Calculated properties

| formula | space group | case | functional | remark | result | observed |
|---|---|---|---|---|---|---|
| orthorhombic Ti2CoB2 | Cmmm | - | r2SCAN | - | Vzz(Ti) -1.23 ×10²¹ V/m²; ηQ(Ti) 0.05; unsigned quadrupole coupling constant (QCC) of Ti 7.35 MHz; highest-frequency Ti NQR line 1.57 MHz; Vzz(Co) -3.59 ×10²¹ V/m²; ηQ(Co) 0.03 | - |
| monoclinic TiSnS4 | P2/m | - | r2SCAN+rVV10 | - | interband threshold energy Eib 1.02 eV; fraction of incident sunlight absorbed by an opaque specimen 66 %; luminous transmittance T_lum for a 10 nm thin film 43 %; width of the hyperbolic region 0.00 eV; mean ε2 over 800–2500 nm (interband only, no Drude term) 3.6 | - |
| tetragonal SrIr2GeAs | I4mm | - | r2SCAN | - | formation energy per atom -0.70 eV/atom | - |
| hexagonal TiNiGa | P-62m | - | r2SCAN | - | electron occupation of the 4p subshell per gallium atom 2.6; occupied Ga 4p band centre relative to EF -3.38 eV | - |
| triclinic K2CoSi4O10 | P-1 | - | r2SCAN+U | - | magnetisation μ0M 0.14 T | - |
| LiLuCu2F8 | I422 | - | r2SCAN+U | - | average Li Bader charge 0.94 e; average Lu Bader charge 2.38 e; average Cu Bader charge 1.43 e; average F Bader charge -0.77 e | - |
| orthorhombic Rb2ZrSe3 | Cmcm | - | r2SCAN+rVV10 | - | closest Zr–Se contact distance 2.47 Å; closest Rb–Se contact distance 3.43 Å | - |
| orthorhombic NpCoGe2 | Cmcm | 237Np Mössbauer spectrum | r2SCAN | - | isomer shift at Np nuclei (NpAl2 standard) 17 mm/s | - |
| monoclinic MnRhTe4 | P2/m | - | r2SCAN+rVV10 | - | electron occupation of the 5p subshell per tellurium atom 4.2; occupied Te 5p band centre relative to EF -3.14 eV | - |
| trigonal RbFeTeO6 | P312 | - | r2SCAN+U | - | me* in the ab plane 2.2 mₑ; electron mass parallel to the c-axis 12 mₑ | - |
| PrFeSb3 | Pbcm | - | r2SCAN | - | maximum atomic-sphere spin moment excluding 4f moments 2.61 μ_B; min E(other magnetic orders) − min E(altermagnetic orders) -28 meV per magnetic atom | - |
| hexagonal Zr6CoSe2 | P-62m | - | r2SCAN | - | absorption cross section per particle volume (C_abs/V) for a small sphere immersed in water, 400 to 700 nm 14 μm²/μm³; absorption cross section per particle volume (C_abs/V) for a small sphere immersed in water, 700 to 1350 nm 3.9 μm²/μm³ | - |
| monoclinic Sr3ScAl2O8 | C2/c | - | r2SCAN | - | m*_DOS (electrons) 3.3 mₑ; Nc at 300 K 1.5e+20 cm^-3; ΔE to next CB (same spin) 0.13 eV; energy of the opposite-spin conduction band minimum above the CBM 3.86 eV; effective mass (holes) 2.2 mₑ; hole DOS effective mass 2.1 mₑ | - |
| orthorhombic cesium tetrathiomolybdate (Cs2MoS4) | Pnma | - | r2SCAN+rVV10 | - | mean atomic volume 32.7 Å^3/atom | volume 33.24 Å³/atom (diffraction) |
| tetragonal Ga14AlSn | P4/mmm | - | r2SCAN | - | perceptual lightness L* 97; a* 0.00; CIE b* 0.00; chroma C* 0.00 | - |
| 27R-silicon carbide | - | - | r2SCAN | - | electron effective mass 0.44 mₑ | SiC (phase not stated): electron mass 0.6 m_e |
| Zr2TaCo2 | Immm | - | r2SCAN | metallic, and in good metals electrons carry most of the heat | B/G ratio 3.78; speed of longitudinal sound waves 4.85 km/s; shear sound velocity 2.14 km/s; average sound velocity 2.42 km/s; Debye temperature (ΘD) 281 K; glass limit of κ_lat 0.77 W/mK | - |
| tetragonal La2TaIr3Si4 | P-4m2 | - | r2SCAN | - | absorptive part of the interband relative permittivity at 3 eV 13; absorptive part of the interband relative permittivity at 5 eV 9.7 | - |
| monoclinic Tl3Sb2AsTe6 | C2/m | - | r2SCAN + SOC | - | r2SCAN Eg w/ SOC 0.07 eV | - |
| Mo2CrRh9 | P4/mmm | - | r2SCAN | - | magnetisation μ0M 0.19 T; spin polarization at the Fermi level 29 % | - |
| monoclinic KFeGaF6 | C2/c | - | HSE06 | - | highest Fe on-site moment magnitude within atom-centered spheres 3.51 μ_B | - |
| triclinic C28H28Br2Cd2N4O10 | P-1 | - | r2SCAN+rVV10 | - | convex hull distance ΔE_hull 191 meV per atom; E_coh 4.88 eV/atom; ρ 2.03 g/cm^3 | - |
| C10H17ON | P1 | - | r2SCAN+rVV10 | - | electron effective mass at 3° from the c axis 2.3 mₑ; electron effective mass at 17° from the a axis 2.7 mₑ; effective electron mass at 14° to the b* axis 4.4 mₑ | - |
| tetragonal silver chromate (Ag2CrO4) | I-42m | - | r2SCAN | - | splitting of the top two valence bands 0.13 eV | - |